formula & symmetry & case & theory & calculated bandgap [eV] & experimental value \\
\hline
rhombohedral Au3AsS3 & R3c, #161 & - & HSE06@PBE & 1.98 & - \\
monoclinic WSSe & Cm, #8 & - & PBE+D3(BJ) & 0.89 & WSSe (P3m1): optical gap 1.89 eV (film, 1 layer, 4 K, reflectance contrast and photoluminescence) \\
tetragonal ordered AgCl0.5Br0.5 & P4/mmm, #123 & - & HSE06+D3(BJ) & 1.38 & - \\
rhombohedral InAlZnO4 & R3m, #160 & - & DFT (PBE) & 1.76 & - \\
tetragonal MgGeSn4O6 & P4mm, #99 & 3 GPa & HSE06@PBE & 0.70 & - \\
trigonal HfZrSnSe6 & P3m1, #156 & - & HSE06@PBE & 1.18 & - \\
WAsBr & - & two-dimensional (2D) nanosheet, in-plane ε_xx = ε_yy = +1% & r2SCAN meta-GGA & 0.00 & - \\
rhombohedral SrMgI4 & R-3m, #166 & - & HSE06@PBE & 2.67 & - \\
rhombohedral NaAuC2N2 & R-3, #148 & 5 GPa & HSE06 hybrid DFT & 1.27 & - \\
orthorhombic CePtSi2 & Cmcm, #63 & -0.5% isotropic strain within the (100) plane & DFT (PBE) & 0.00 & unstrained CePtSi2 (Cmcm): band gap 0 eV (a metal, no gap) \\
hexagonal ordered SrBr1.5I0.5 & P-6m2, #187 & - & DFT (PBE) & 3.27 & - \\
tetragonal Bi & P4/nmm, #129 & - & WC & 0.00 & Bi (phase not stated): band gap 0.8 eV (monolayer, planar honeycomb bonded to SiC(0001), topologically nontrivial gap) \\
tetragonal Ba2TiSnO6 & P4mm, #99 & +1% isotropic strain within the (001) plane & DFT (PBE) & 2.17 & - \\
As2InB3N6 & P3m1 & at 8 GPa & DFT-LDA & 0.00 & - \\
rhombohedral ordered AlP0.5Sb0.5 & R3m, #160 & - & HSE06 hybrid DFT & 1.12 & - \\
orthorhombic ordered W0.5Mo0.5O3 & Pmm2, #25 & -2.4% isotropic strain within the (001) plane & HSE06@PBE & 1.84 & - \\